PET-OMat-S (machine-learned potential) gives Mg₂Zn₂S₃Te (P3m1) an elastic stiffness constant C44 of 17.88 GPa, a ν_VRH of 0.315, a speed of sound (longitudinal, polycrystalline) of 4.776 km/s, an aggregate shear-wave velocity V_S of 2.482 km/s and a Debye temperature Θ_D from the average sound velocity of 286.8 K. SevenNet-0 (machine-learned potential) predicts that DyScTe2 (R-3m) has an elastic stiffness constant C44 of 42.09 GPa, a ν_VRH of 0.341, a speed of sound (longitudinal, polycrystalline) of 3.536 km/s, an aggregate shear-wave velocity V_S of 1.738 km/s and a Debye temperature Θ_D from the average sound velocity of 192.9 K. GGA-PBEsol gives wurtzite HgTe (remark: doubtful) an elastic stiffness constant C44 of 11.25 GPa, a ν_VRH of 0.357, a speed of sound (longitudinal, polycrystalline) of 2.744 km/s, an aggregate shear-wave velocity V_S of 1.294 km/s and a Debye temperature Θ_D from the average sound velocity of 133.1 K. When HgTe (F-43m) is measured, the Poisson's ratio is 0.35 (290 K, Hill average from single-crystal stiffnesses), the longitudinal speed of sound is 2.76 km/s (298 K) and the Debye temperature is 141.5 K. MACE-MPA-0 (machine-learned potential) predicts that ScInN₂ (R3̄m) has an elastic stiffness constant C44 of 77.27 GPa, a ν_VRH of 0.252, a speed of sound (longitudinal, polycrystalline) of 6.650 km/s, an aggregate shear-wave velocity V_S of 3.828 km/s and a Debye temperature Θ_D from the average sound velocity of 550.2 K. MACE-MPA-0 (machine-learned potential) gives hexagonal WC (P6̄m2) (on the lattice of WN) an elastic stiffness constant C44 of 266.1 GPa, a ν_VRH of 0.292, a speed of sound (longitudinal, polycrystalline) of 7.679 km/s, an aggregate shear-wave velocity V_S of 4.161 km/s and a Debye temperature Θ_D from the average sound velocity of 645.1 K. When unstrained WC (P-6m2) is measured, the C44 is 328 GPa (single crystal, ultrasonic pulse-echo), the Poisson's ratio is 0.21 (ceramic), the longitudinal speed of sound is 7.04 km/s (ceramic, hot-pressed, 2.8 wt% W2C, about 1% porosity), the transverse speed of sound is 3980 m/s, or 3.98 km/s and the Debye temperature is 493 K (calorimetric). PET-OMat-S (machine-learned potential) gives Li₄PCl (R3̄m) an elastic stiffness constant C44 of 9.60 GPa. PBE+D3(BJ) predicts that Ga₂AsBi (P4̄m2) (remark: doubtful: the cell is unstable against strain in DFT) has an elastic stiffness constant C44 of 30.08 GPa, a ν_VRH of 0.291, a speed of sound (longitudinal, polycrystalline) of 3.624 km/s, an aggregate shear-wave velocity V_S of 1.968 km/s and a Debye temperature Θ_D from the average sound velocity of 216.0 K. SevenNet-l3i5 (machine-learned potential) gives Sr₂HfNbO₆ (P4/mmm) an elastic stiffness constant C44 of 50.74 GPa, a ν_VRH of 0.308, a speed of sound (longitudinal, polycrystalline) of 6.383 km/s, an aggregate shear-wave velocity V_S of 3.362 km/s and a Debye temperature Θ_D from the average sound velocity of 464.5 K.